Calculated properties

crystal & symmetry & method & bulk modulus B [GPa] & measured \\
\hline
Ba6Re2ON6 & R-3, rhombohedral & r²SCAN & 57 & - \\
α-BaZn2As2 & Pnma & r²SCAN & 59 & - \\
Ga2O3 & Cc, monoclinic & r²SCAN & 57 & Ga2O3 (β, C2/m): bulk modulus = 185 GPa (single crystal) \\
GaSiO3 & P-31m, trigonal & r²SCAN & 158 & - \\
Li4BaBi2 & R-3m, rhombohedral & r²SCAN+rVV10 & 28 & - \\
KNaCl2 & R-3m, rhombohedral & r²SCAN+rVV10 & 25 & - \\
CoIn2 & Fddd, orthorhombic & PBEsol & 104 & - \\
ScRu2 & P63/mmc & r²SCAN & 204 & - \\
BiGeTe3 & P-31m & r²SCAN+D4 & 22 & - \\
CaMgGeO4 & Pnma, orthorhombic & r²SCAN & 105 & - \\
Pd4AuBi & C2/m, monoclinic & r²SCAN & 149 & - \\
defect chalcopyrite HgGa2Se4 & I-4 & r²SCAN & 38 & bulk modulus = 39 GPa (powder, high-pressure XRD to 13.2 GPa in methanol-ethanol) \\